Simulation summary

At the DFT-PBEsol level, FeCl$_3$ (#221) shows a calculated energy band gap of 0.7 eV. At the HSE06@PBE level, Ga$_3$Al$_3$AsP$_5$ (#1) (+3% [100]/[001] shear strain) shows a calculated energy band gap of 2.1 eV. According to HSEsol, TaNbP$_2$ (#44) (+2.25% uniaxial deformation along [010], cell otherwise fixed) (remark: doubtful: the step to a band edge, which was taken from another method's bands, may not hold here) has a calculated energy band gap of 0.0 eV. According to GLLB-SC, pyrite-type SnO2 (Pa-3) (+2% biaxial strain in the (111) plane, other dimensions held) has a calculated energy band gap of 1.8 eV. Experimentally, SnO2 (P42/mnm) has a band gap of 3.6 eV (n-type). At the DFT-PBEsol level, Zn$_2$SbAsO$_7$ (#12) shows a calculated energy band gap of 1.2 eV. According to rev-vdW-DF2, TiCoGa$_5$ (#123) (+2% uniaxial deformation along [001], cell otherwise fixed) has a calculated energy band gap of 0.0 eV. At the DFT-HSE06 level, an ultrathin sheet of SnSe$_2$ shows a calculated energy band gap of 1.5 eV. According to DFT-PBEsol, TiWAl$_4$ (#38) (+2% uniaxial deformation along [001], cell otherwise fixed) has a calculated energy band gap of 0.0 eV. At the DFT-r2SCAN level, CaPdCoSb2 (#119) (using the CaPdCoAs2 cell parameters) shows a calculated energy band gap of 0.0 eV. According to DFT-PBEsol, HfZr2VN2 (Amm2) has a calculated energy band gap of 0.0 eV. According to PBE+D3(BJ), CuIn$_3$As$_2$Se$_2$ (#115) has a calculated energy band gap of 0.0 eV. According to PBE+D3(BJ), α-NaS has a calculated energy band gap of 0.9 eV. At the DFT-r2SCAN level, Ti$_2$CdP$_2$ (#99) (at a pressure of 10 GPa) shows a calculated energy band gap of 0.0 eV. According to DFT-PBEsol, CrFePtPd (#25) (+2.25% [001]/[010] shear strain) has a calculated energy band gap of 0.0 eV. According to DFT-r2SCAN, GaAlSb$_2$ (#115) has a calculated energy band gap of 0.7 eV. According to PBE+D3(BJ), NbSSe (#187) (uniaxial [0001] strain of -1.5%) has a calculated energy band gap of 0.0 eV. At the DFT-PBEsol level, Ti$_6$CP$_5$ (#10) shows a calculated energy band gap of 0.0 eV. At the DFT (LDA) level, InBNAs (#187) shows a calculated energy band gap of 0.0 eV. According to PBE0, Ca$_5$Ga$_2$As$_6$ (#55) (+2.4% biaxial (100) strain at constant perpendicular cell length) has a calculated energy band gap of 1.4 eV. At the DFT-PBEsol level, KAgIn$_2$Se$_4$ (#82) (at a pressure of 2 GPa) (remark: doubtful: the gap is so narrow that the bands may be crossed or inverted) shows a calculated energy band gap of 0.0 eV. According to HSE06@PBE, W$_3$MoSe$_8$ (#25) (uniaxial [010] strain of +3.6%) has a calculated energy band gap of 1.4 eV. At the revPBE level, L12 Pt$_3$In (#221) ((111) in-plane biaxial strain of +0.8%) shows a calculated energy band gap of 0.0 eV. In the lab, unstrained Pt3In (Cu3Au type, Pm-3m) shows a band gap of 0 eV (a metal, no gap). At the revPBE level, MgCdSn4O6 (P3m1) (on the lattice of MgCdZn4O6) shows a calculated energy band gap of 0.0 eV. According to PW91, GaAl3N4 (Cm) (-0.5% biaxial strain in the (001) plane) has a calculated energy band gap of 3.6 eV. Experiment gives Al0.75Ga0.25N (alloy, wurtzite, P63mc) a band gap of 5.25 eV (film, 300 K, deep-UV photoluminescence). According to optB88-vdW, Li$_2$WO$_4$ (#227) has a calculated energy band gap of 4.5 eV. In the lab, Li2WO4 (R-3) shows an optical gap of 3.5 eV (indirect allowed Tauc fit, UV-Vis Kubelka-Munk Tauc plot). According to HSE06@PBE, cristobalite-type BPO4 (I-4) has a calculated energy band gap of 9.4 eV. At the LDA (VWN) level, W2N (I41/amd) (on the lattice of Ti2N) shows a calculated energy band gap of 0.0 eV. According to PBEsol+D3(BJ), CsSnCl$_2$Br perovskite (#123) has a calculated energy band gap of 0.4 eV. Experiment gives CsSnCl2Br (alloy, Pm-3m) a band gap of 2.42 eV (diffuse reflectance). According to DFT-HSE06, HfZrTi$_2$S$_8$ (#35) (remark: doubtful: the step to a band edge, which was taken from another method's bands, may not hold here) has a calculated energy band gap of 0.8 eV. At the DFT-PBEsol level, VRu (Pm-3m) (on the lattice of VFe) shows a calculated energy band gap of 0.0 eV. As measured, unstrained VRu (CsCl type, Pm-3m) has a band gap of 0 eV (a metal, no gap). At the DFT-HSE06 level, ScAlO3 (R32) (+0.75% biaxial strain in the (10-10) plane) (remark: doubtful: the step to a band edge, which was taken from another method's bands, may not hold here) shows a calculated energy band gap of 6.3 eV. At the WC level, SnSi7 (P3m1) (on the lattice of GeSi7) shows a calculated energy band gap of 0.0 eV.